Calculations on Mg5ZnSe3Te3 in P3m1 with DFT-r2SCAN yield a harmonic average of the effective mass of holes over crystal directions of 0.387 m_e.
Calculations on Nb2MoO8 in Cmm2 (under an applied pressure of 7.5 GPa) with MS-PBEl yield a harmonic average of the effective mass of holes over crystal directions of 2.256 m_e.
Calculations on H6VO3F3 in R3m (at 6 GPa) with DFT-PBEsol (remark: doubtful: the gap is so narrow that the bands may be inverted) yield a harmonic average of the effective mass of holes over crystal directions of 5.193 m_e.
Calculations on C3H3BrN2S3 in P21/m ((001)-plane biaxial strain: -1%) with rVV10 yield a harmonic average of the effective mass of holes over crystal directions of 2.375 m_e, an energy relative to the unstrained structure of 0.349 meV atom⁻¹ and a half-trace of the in-plane stress tensor (compression negative) of -0.347 GPa.
As measured, unstrained Se (trigonal, P3121) has a hole mass of 1.4 m_e (density-of-states). With rev-vdW-DF2, we obtain for Se in C2/c ((001)-plane biaxial strain: -0.5%) a harmonic average of the effective mass of holes over crystal directions of 0.897 m_e, an energy relative to the unstrained structure of 0.203 meV atom⁻¹ and a half-trace of the in-plane stress tensor (compression negative) of -0.157 GPa.
With optB88-vdW, we obtain for K2MgCl2I2 in I4/mmm a harmonic average of the effective mass of holes over crystal directions of 1.049 m_e.
When unstrained KFeSe2 (C2/c) is measured, the ordered moment is 3 μB (powder, for Fe, neutron diffraction). Calculations on KFeSe2 in C2/c ((001)-plane biaxial strain: +1.5%) with DFT-r2SCAN yield a harmonic average of the effective mass of holes over crystal directions of 1.074 m_e, a largest atomic spin magnetic moment of 3.383 Bohr magnetons, an energy relative to the unstrained structure of 1.171 meV atom⁻¹ and a half-trace of the in-plane stress tensor (compression negative) of 0.499 GPa.
With DFT-PBEsol, we obtain for Zn3In2Se6 in R3 (ε = +2.25% along [11-20], all other strain components zero) a harmonic average of the effective mass of holes over crystal directions of 0.268 m_e, an energy relative to the unstrained structure of 2.610 meV atom⁻¹ and an applied uniaxial stress (σ > 0 for tension) of 1.567 GPa.
With DFT-r2SCAN, we obtain for B2Al4Sb3As3 in P3m1 (remark: doubtful: the gap is so narrow that the bands may be inverted) a harmonic average of the effective mass of holes over crystal directions of 0.262 m_e.
Calculations on Hf2SiGeO8 in I-4m2 with TPSS yield a harmonic average of the effective mass of holes over crystal directions of 2.837 m_e and a median optical transition energy E_med of 9.285 eV.
With r2SCAN+rVV10, we obtain for C6H18Cl4P2Si in P21/c (under an applied pressure of 2 GPa) (remark: doubtful) a harmonic average of the effective mass of holes over crystal directions of 2.262 m_e.
Calculations on BeCdSi2As4 in I-4 with DFT-PBEsol yield a harmonic average of the effective mass of holes over crystal directions of 0.192 m_e.